Simulation summary

At the HSEsol level, a sheet of MoTe2 shows a calculated band gap of 1.65 eV.
At the DFT-HSE06 level, anatase TiO2 in I41/amd shows a calculated band gap of 3.57 eV. Experimentally, it has a band gap of 3.17 eV (powder, 295 K, diffuse reflectance).
According to rVV10, ordered Ta0.25Nb0.75As0.5P0.5 in Pmm2 has a calculated band gap of 0.00 eV.
According to DFT-r2SCAN, a 2D sheet of WSTe (two monolayers stacked with a 180° twist, sulfur above tungsten) (remark: doubtful: the gap is so narrow that the bands may be crossed or inverted) has a calculated band gap of 0.14 eV.
At the PBE0@PBE level, W2S3Se in P3m1 shows a calculated band gap of 1.92 eV.
At the DFT-r2SCAN level, a sheet of SnS2 shows a calculated band gap of 1.90 eV.
According to HSE06@PBE, SrBaHfSnO6 in P4mm (SL with (m, n) = (1, 1)) has a calculated band gap of 4.59 eV.
According to DFT-PBEsol, orthorhombic palladium monogermanide has a calculated band gap of 0.00 eV.
At the rev-vdW-DF2 level, a 2D sheet of molybdenum diselenide (double layer, 180° relative rotation, Se facing a hollow of the other layer) shows a calculated band gap of 1.23 eV.
According to PBE+D3(BJ), a 2D sheet of cadmium bromide (bilayer, 0° twist, Br atop Cd) has a calculated band gap of 3.06 eV.
At the optB86b-vdW level, PdRuCo8 in P2/m (SL with (m, n) = (1, 1)) shows a calculated band gap of 0.00 eV.
At the PBE0@PBE level, ordered Al0.5Ga0.5BP2 in P3m1 (SL with (m, n) = (2, 2)) shows a calculated band gap of 1.60 eV.
At the SCAN level, FeNiB2 in Pmc21 shows a calculated band gap of 0.00 eV.
At the HSE03 level, a sheet of C (two layers, parallel, C over a hollow) shows a calculated band gap of 0.00 eV.
According to vdW-DF-cx, Mg3Sb2P4 in P-43m has a calculated band gap of 0.00 eV.
At the GW (G0W0@PBE) level, ordered Rb0.5K0.5Cl in P4/mmm (SL with (m, n) = (1, 1)) shows a calculated band gap of 7.42 eV.